{"formula": "Pb3ZnNb2O9", "sg": "Cm", "xc": "r2SCAN", "volume [Å³ per atom]": 13.7}
{"formula": "tetragonal BeHfTe", "sg": "P4/nmm", "xc": "r2SCAN", "volume [Å³ per atom]": 22.1}
{"formula": "Mg30ZnNiO32", "sg": "P4/mmm", "xc": "r2SCAN+U", "volume [Å³ per atom]": 9.3}
{"formula": "triclinic Cr6O11", "sg": "P-1", "xc": "r2SCAN", "volume [Å³ per atom]": 9.6}
{"formula": "monoclinic Bi3O2S3", "sg": "C2/m", "xc": "r2SCAN", "volume [Å³ per atom]": 20.9, "lab value": "Bi3O2S3 (I4/mmm): volume 20.31 Å³/atom (diffraction)"}
{"formula": "orthorhombic LiPbHoSe3", "sg": "Pnma", "xc": "r2SCAN+rVV10", "volume [Å³ per atom]": 24.3}
{"formula": "trigonal Dy3P2Se", "sg": "P-3m1", "xc": "r2SCAN", "volume [Å³ per atom]": 23.1}
{"formula": "orthorhombic Cu2MgSiS4", "sg": "Pmn2_1", "xc": "r2SCAN+rVV10", "volume [Å³ per atom]": 18.4, "lab value": "volume 18.83 Å³/atom (293 K, diffraction)"}
{"formula": "Sr3CaGe8", "sg": "R32", "xc": "r2SCAN", "volume [Å³ per atom]": 25.1}
{"formula": "tetragonal Ta3Se2", "sg": "I4/mmm", "xc": "vdW-DF-cx", "volume [Å³ per atom]": 19.0}
{"formula": "wurtz-stannite Li2CdSnS4", "xc": "HSE06+D3", "volume [Å³ per atom]": 21.6, "lab value": "volume 22.48 Å³/atom (296 K, diffraction)"}
{"formula": "tetragonal Ti3O4", "sg": "I4/mmm", "xc": "r2SCAN", "volume [Å³ per atom]": 9.9}
{"formula": "delafossite copper indium oxide", "sg": "R-3m", "xc": "r2SCAN+U", "volume [Å³ per atom]": 13.7, "lab value": "volume 13.60 Å³/atom (diffraction)"}
{"formula": "rhombohedral Li4Sn3O8", "sg": "R-3m", "xc": "HSE06", "volume [Å³ per atom]": 11.3}
{"formula": "orthorhombic Sm2Pd3Si5", "sg": "Ibam", "xc": "r2SCAN", "volume [Å³ per atom]": 17.2}
{"formula": "rhombohedral zinc sulphide (ZnS)", "sg": "R3m", "xc": "r2SCAN+rVV10", "volume [Å³ per atom]": 19.3, "lab value": "volume 19.78 Å³/atom (48-layer polytype, diffraction)"}
{"formula": "tetragonal Ra4Zr3TiO12", "sg": "P4/mmm", "xc": "HSE06", "volume [Å³ per atom]": 14.7}
{"formula": "Bi3InTe4", "sg": "R-3m", "xc": "r2SCAN+rVV10", "volume [Å³ per atom]": 33.5}
{"formula": "orthorhombic Ir3Zn5", "sg": "Cmmm", "xc": "r2SCAN", "volume [Å³ per atom]": 13.7}
{"formula": "cubic AlNb3N4", "sg": "Pm-3m", "xc": "PBEsol", "volume [Å³ per atom]": 10.2}
{"formula": "hexagonal Sm2NiP2", "sg": "P6_3/mmc", "xc": "r2SCAN", "volume [Å³ per atom]": 20.3}
{"formula": "monoclinic Li2Sn2S3", "sg": "C2/m", "xc": "r2SCAN+rVV10", "volume [Å³ per atom]": 24.4}
{"formula": "G-phase Sc6Ni16Si7", "xc": "r2SCAN", "volume [Å³ per atom]": 12.6}
{"formula": "HgAs2", "sg": "P-3m1", "xc": "r2SCAN+D4", "volume [Å³ per atom]": 27.4}